Compound	Symmetry	Case	Method	Remark	Result	measured
Al3 N4 Sc1(010)	Cm, #8	8.0 Å film	optB88-vdW	-	electron affinity 2.43 eV	-
pyrite-type NiS2	Pa-3	-	revPBE	doubtful: it includes the strain energy of another functional's geometry	formation energy -0.11 eV/atom	formation enthalpy = -131.4 kJ/mol (298 K)
Mo1 Te4 W1	Pmn2_1, #31	-	r2SCAN	-	near-Fermi-level density of states (DOS, window half-width ≈ 0.4 eV) 0.281 states/eV per atom	-
N3 Nb3 P1 Ta1	Pm, #6	-	AM05	doubtful: the average over energy may be far from the value at the Fermi level itself, and can even change the other way	near-Fermi-level density of states (DOS, window half-width ≈ 0.4 eV) 0.159 states/eV per atom	-
Ge2 Se1 Te1	Cm, #8	under -1% of biaxial strain in the (010) plane ({11-20} on the underlying hexagonal axes)	r2SCAN	-	calculated largest E_g near the Fermi energy 0.215 eV; calculated occupied-unoccupied gap 0.215 eV	-
Li4NH	I41/a	(110) surface, 5.1 Å film	PBE+D2	doubtful: it includes the strain energy of another functional's geometry	E_surf 1.11 J/m²	-
rock-salt NbC	Fm-3m	-	PBEsol	-	near-Fermi-level density of states (DOS, window half-width ≈ 0.4 eV) 0.360 states/eV per atom	-
N3 Sc2 Y1(10-10)	P-3m1, #164	5.6 Å film	LDA	-	mean NN distance 2.009 angstrom; separation of the film's two opposite outermost atomic planes 4.127 angstrom; minimum interatomic distance 1.964 angstrom	-
Sc3Al2N5	C2/m	neutral Al-on-Sc antisite (site 1 of 2), 30-atom cell, from the pure elements	PBE	doubtful: it includes the strain energy of another functional's geometry	defect formation enthalpy ΔH_f 1.48 eV	-
Hf1 S1 Se1	P3m1, #156	free-standing 2D crystal, 2 layers	PBE	-	VBM depth below vacuum 5.71 eV	-
Ge1 Mo1 Si5 W2	Cm, #8	-	PBEsol	-	minimum interatomic distance 2.581 angstrom	-
As1 P1 Ta2	Imm2, #44	Li_i^{0}, 36-atom cell, from the pure elements	PBE	-	defect formation enthalpy ΔH_f 1.10 eV	-
La1 Pd5	P6/mmm, #191	La_Pd^{0} (6-fold site), 36-atom cell, La-rich	SevenNet-0 (machine-learned potential)	-	defect formation enthalpy ΔH_f -1.49 eV	-
Al2 Ga1 N6 Sc2 Y1	C2, #5	-	r2SCAN	-	average electron effective mass 0.43 m₀	-
NaCoZr2F11	C2/m	-	LDA+U	-	maximum site-projected spin moment 2.696 μ_B	-
Mo1 Se4 W1	P-3m1, #164	Se_Mo^{0}, 36-atom cell	PBE+D3(BJ)	-	calculated occupied-unoccupied gap 0.000 eV	-
tetragonal NaNbO3	P4/mbm	-	rev-vdW-DF2	-	volume per atom 12.1 Å³/atom	NaNbO3 (Pbcm): volume = 11.92 Å³/atom (diffraction)
GST124	R3m, #160	I_Te (next to 3 Ge and 3 Sb), 25% I	rev-vdW-DF2	-	calculated occupied-unoccupied gap 0.000 eV	-
iron selenide	-	P_Se in a sheet, 5.56% P	LDA	doubtful	near-Fermi-level density of states (DOS, window half-width ≈ 0.4 eV) 0.763 states/eV per atom	-
VNiSi	F-43m	-	MACE-MPA-0 (machine-learned potential)	-	polycrystalline longitudinal elastic wave velocity v_l 6.693 km s⁻¹; S-wave velocity of the polycrystalline material 3.314 km s⁻¹; Θ_D (elastic) 462.6 K	-
ZnO	P42/mnm	P substituting for O, 1 in 16	SevenNet-l3i5 (machine-learned potential)	-	substitution energy E_sub 3.90 eV	-
MnFe2Ni3	Pmmm	-	PET-OMat-S (machine-learned potential)	-	incompressibility 96 GPa	-
TaVC2	P4/mmm	(110) surface, 4.3 Å film	r2SCAN	-	calculated energy band gap 0.00 eV	-
Al1 Ta1(10-10)	R-3m, #166	5.9 Å film	PBE	-	electron work function 4.13 eV	-